Calculated properties

| formula | space group | functional | mean atomic volume [Å3/atom] | expt. |
|---|---|---|---|---|
| AgNa2As | Cmcm, no. 63 | PET-MAD-S 1.6 (machine-learned potential) | 23 | AgNa2As (C2221): volume = 22.60 Å³/atom (diffraction) |